Computed values

- TiZrSe2Te2, ultrathin sheet, lattice fixed to that of HfZrSe2Te2: LDA (remark: doubtful) density of states within about 0.2 eV of the Fermi energy 0.255 states/eV per atom
- rhombohedral AgPd3Zn4 (#166), pressurized to 6 GPa: r2SCAN calculated band-gap energy 0.00 eV
- cubic TcO3 (#221): PBE (remark: doubtful) mean atomic volume 13.2 Å³ per atom
- trigonal ScYAlN3 (#156): HSEsol calculated band-gap energy 1.25 eV
- trigonal BiSbTe2 (#156): rev-vdW-DF2 calculated band-gap energy 0.00 eV
- tetragonal Ni3Ag3Sn2 (#99): MACE-MPA-0 (machine-learned potential) mean atomic volume 16.2 Å³ per atom
- ilmenite-type MgSnO3 (#148): WC average electron effective mass 0.27 m_0
- tetragonal Ca2BiTaO6 (#123): SevenNet-0 (machine-learned potential) (remark: without LO-TO splitting) highest Γ-point phonon frequency 768 cm-1
- SnGeBi4Te8, sheet, +0.75% uniaxial strain in its plane, at right angles to a shortest lattice vector: PET-MAD-S 1.6 (machine-learned potential) elastic strain energy 0.310 meV/atom, uniaxial stress (tension positive) 0.491 N/m
- Pb2AlTaO6 (P4/mmm): r²SCAN+rVV10 hole effective mass mh* harmonically averaged over directions 0.506 m_0
- ZrSnS2Se2, ultrathin sheet, both in-plane lattice constants changed by -3%: PBE (remark: doubtful) E_vac − EF 5.71 eV
- orthorhombic K2FeSi2O6 (#20): r2SCAN magnetization M 0.36 Bohr magnetons per atom
- orthorhombic AgCuSe (#63), applied [001]–[100] shear of +3.6%: r2SCAN elastic strain energy 0.825 meV/atom, shear stress 0.368 GPa
- cubic SiO2 (#227): PBEsol (remark: without LO-TO splitting) highest Γ-point phonon frequency 1184 cm-1 [measured: SiO2 (P42/mnm): highest zone-centre phonon 966.2 cm⁻¹ (Raman)]
- cubic BaZrO3, uniaxial strain ∥ [111]: +0.8%: LDA elastic strain energy 0.590 meV/atom, axial stress under uniaxial loading (tensile positive) 1.810 GPa
- MnPO3, ultrathin sheet: r2SCAN (remark: not the ground state) conduction band minimum below the vacuum level 4.59 eV